Calculations on tetragonal anhydrous magnesium sulfate (I-4, no. 82) with HSE06 yield a calculated least direct gap of 7.40 eV, a density of 1.89 g/cm³ and an energy above competing phases of 13 meV/atom. As measured, MgSO4 (orthorhombic, Cmcm) has a density of 2.96 g/cm³.
With r²SCAN+D4, we obtain for CP2O3NF3 (P1) a calculated least direct gap of 5.36 eV.
Calculations on KAlH4 (C2/c) with HSE06 yield a volume of 15 Å³ per atom. In experiments on KAlH4 (I41/a), the volume is 15.62 Å³/atom (diffraction).
With r²SCAN+rVV10, we obtain for tetragonal PbTl3XeF5 (P4/nmm, no. 129) a magnetic moment of 0.0 μB per atom.